{"compound": "LaBiFe2O6", "space_group": "R32", "method": "DFT-PBEsol", "remark": "doubtful", "average volume per atom [Å³ per atom]": 11.2}
{"compound": "YMoN3", "space_group": "#40", "method": "DFT-HSE06", "average volume per atom [Å³ per atom]": 14.5}
{"compound": "Sn5GeSi3C", "space_group": "#8", "method": "DFT-r2SCAN", "average volume per atom [Å³ per atom]": 24.9}
{"compound": "CdInPSe", "space_group": "R3m", "method": "SG4", "average volume per atom [Å³ per atom]": 26.6}
{"compound": "MgCu2In2S5", "space_group": "#8", "system": "+4.5% biaxial strain in the (010) plane", "method": "DFT-PBEsol", "average volume per atom [Å³ per atom]": 22.3}
{"compound": "CuHf2P3", "space_group": "P-4m2", "method": "OFR2", "average volume per atom [Å³ per atom]": 16.1}
{"compound": "CuGaCl4", "space_group": "#82", "system": "-2% biaxial strain in the (001) plane", "method": "DFT-PBEsol", "average volume per atom [Å³ per atom]": 24.6, "experiment": "unstrained CuGaCl4 (P-42c): volume = 24.90 Å³/atom (288 K, diffraction)"}
{"compound": "HfTiSi", "space_group": "#129", "method": "r2SCAN+rVV10", "average volume per atom [Å³ per atom]": 17.0}